Mg6S2SeTe3 (No. 156)
functional: PET-OMat-S (machine-learned potential)
average volume per atom: 29.1 Å³ per atom

silver thioaluminate (No. 84)
functional: DFT-PBEsol
C13: 3.66 GPa
C33: 61.21 GPa
C44: 2.69 GPa
isotropic Poisson ratio (VRH): 0.254
polycrystalline P-wave velocity: 2.353 km/s
isotropic aggregate VS: 1.352 km/s

CsTlCu2Cl4 (No. 23)
functional: DFT-r2SCAN
remark: doubtful
electron effective mass m*: 1.12 m_0

Ti3HfO (No. 221)
functional: SevenNet-0 (machine-learned potential)
compression modulus: 172 GPa

zinc(II) chloride, two-dimensional crystal, isotropic in-plane strain of +1.5%
functional: PET-OMAD-S (machine-learned potential)
energy difference ΔE with respect to the unstrained lattice: 2.771 meV atom⁻¹
avg. in-plane σ2D (tension > 0): 0.813 N/m

Hg2Tl4SeS (No. 10)
functional: DFT-r2SCAN
compression modulus: 14 GPa

RuSiO4 (No. 65)
functional: DFT-PBEsol
average volume per atom: 9.1 Å³ per atom

roquesite (copper indium disulfide)
functional: DFT-r2SCAN
computed minimum direct band gap: 0.379 eV
observed: band gap 1.55 eV (chalcopyrite, direct)

MgRu2CoC (P4/mmm)
functional: MS2
ΔEf: 0.10 eV atom⁻¹

coesite (silicon(IV) oxide), biaxial ε∥ = -0.8%, (010) plane
functional: DFT-HSE06
computed minimum direct band gap: 7.928 eV
energy difference ΔE with respect to the unstrained lattice: 1.438 meV atom⁻¹
⟨σ∥⟩ (tension positive): -2.174 GPa
observed: unstrained SiO2 (P42/mnm): optical gap 8.75 eV (single crystal, 290 K, optical absorption threshold)

In5N2As3 (No. 160)
functional: SCAN+rVV10
electronic density of states near the Fermi level (within about 0.2 eV): 0.094 states/eV per atom

In6N4PAs (P3m1)
functional: DFT-HSE06
average volume per atom: 18.8 Å³ per atom

SrNa2SiTe4 (No. 23)
functional: DFT-r2SCAN
ΔEf: -0.97 eV atom⁻¹

Cr7Al (I4/mmm)
functional: DFT-r2SCAN
remark: doubtful: the cells may be in different spin or electronic states, so their differences needn't come from the stated change
compression modulus: 248 GPa

Mn2GeCl6 (No. 12)
functional: r²SCAN+rVV10
crystal density: 3.095 g/cm3
average nearest-neighbor distance: 2.545 Å
lattice parameter a: 15.85 Å
lattice constant b: 3.724 Å
lattice parameter c: 7.301 Å
lattice angle β of the conventional cell: 100.2 deg

Ba2GaTe4 (No. 11)
functional: PET-OMAD-S (machine-learned potential)
min. optical phonon freq. at Γ (imag. as negative): 31.45 cm-1

C2Si3 (Imma), at 1.5 GPa
functional: OFR2
remark: doubtful
electronic density of states near the Fermi level (within about 0.2 eV): 0.184 states/eV per atom

Cd3Zn2Se2Te3 (No. 160), applied [1-100]–[0001] shear of +4.5%
functional: DFT-PBEsol
harmonic average of the effective mass of holes over crystal directions: 0.170 m_0
energy difference ΔE with respect to the unstrained lattice: 2.787 meV atom⁻¹
shear stress τ: 0.670 GPa

Ti2TaNbNi2Ga10 (No. 139)
functional: SevenNet-l3i5 (machine-learned potential)
min. optical phonon freq. at Γ (imag. as negative): 18.00 cm-1

ZrCo6Pb4Si2 (P-6m2)
functional: DFT-PBEsol
electronic density of states near the Fermi level (within about 0.4 eV): 0.962 states/eV per atom

MnIr2Zn (No. 166)
functional: DFT-PBEsol
ΔEf: -0.17 eV atom⁻¹

MgZrPdCd (No. 216)
functional: DFT-PBEsol
min. optical phonon freq. at Γ (imag. as negative): 89.20 cm-1

Sn4S3Se (No. 38)
functional: evGW0@r²SCAN
computed Eg: 0.57 eV
observed: SnS0.75Se0.25 (alloy, orthorhombic, Pnma): smallest direct gap 1.2 eV (film, UV-Vis transmission)

Sc2MnAlO6 (No. 146)
functional: mBEEF
remark: doubtful: it includes the strain energy of another functional's geometry
ΔEf: -3.18 eV atom⁻¹